## Ag1 As1 Hg1 S3 (space group Cc), biaxially strained by -1.5% in the (001) plane
r2SCAN results
V/N: 22.4 Å³/atom
experiment: unstrained Ag1 As1 Hg1 S3 (Cc): volume = 21.86 Å³/atom (diffraction)

## TiGeSi (space group F222)
PBEsol results
V/N: 14.6 Å³/atom

## CsCl-type RuSi (space group Pm-3m)
RPBE results
V/N: 12.8 Å³/atom

## InAlNSb (space group R3m), -1.5% uniaxial strain along [1-100]
PET-MAD-S 1.6 (machine-learned potential) results
V/N: 21.4 Å³/atom

## B2 NiAl (space group Pm-3m), pressurized to 12 GPa
MACE-MPA-0 (machine-learned potential) results
V/N: 11.3 Å³/atom
experiment: NiAl (Pm-3m) at ambient pressure: volume = 11.96 Å³/atom (diffraction)

## c-BN, biaxially strained by +1% in the (001) plane
MACE-MPA-0 (machine-learned potential) results
V/N: 6.1 Å³/atom
experiment: unstrained BN (F-43m): volume = 5.91 Å³/atom (diffraction)

## ordered MgSn0.5Ge0.5O3 (space group R3)
MACE-MPA-0 (machine-learned potential) results
V/N: 10.8 Å³/atom

## alpha-cristobalite SiO2
BKS (force field) results
V/N: 13.2 Å³/atom
experiment: volume = 14.40 Å³/atom (338 K, diffraction)

## ordered Ge0.25Si0.75 (space group P-4m2), biaxially strained by +2.4% in the (100) plane
r2SCAN results
V/N: 21.5 Å³/atom

## Co1 Ni1 Ru2 Si4 (space group Pm)
MACE-MPA-0 (machine-learned potential) results
V/N: 12.9 Å³/atom

## Ag1 Cu5 Sn2 (space group Pmm2), biaxially strained by +1.6% in the (001) plane
PBEsol results
V/N: 14.8 Å³/atom

## Sr3FeTeO7 (space group I4mm)
PBE results
V/N: 14.6 Å³/atom

## In2 N3 Y1 (space group C2/c)
PBEsol results
V/N: 13.2 Å³/atom

## Co2PtPdSi2 (space group P-4m2)
PBE results
V/N: 13.9 Å³/atom

## Co1 Mn1 P1 (space group P-62m)
PBE results
V/N: 11.3 Å³/atom
experiment: Co1 Mn1 P1 (Pnma): volume = 11.63 Å³/atom (diffraction)

## Ge2 Ni1 Pt5 Si2 (space group Cm), biaxially strained by -2% in the (001) plane
SevenNet-l3i5 (machine-learned potential) results
V/N: 15.2 Å³/atom